r2SCAN+U run on tetragonal Ba₂Cl₂Cu₃O₄ (space group I4/mmm) finished: lattice constant a = 5.514 Å, lattice constant c = 14.014 Å [experiment: a = 5.517, c = 13.808 Å (diffraction)]
r2SCAN run on orthorhombic GaLiS₂ finished: lattice constant a = 6.538 Å, lattice constant b = 7.863 Å, lattice constant c = 6.249 Å [experiment: a = 6.513, b = 7.863, c = 6.218 Å (diffraction, on the paper's own axes)]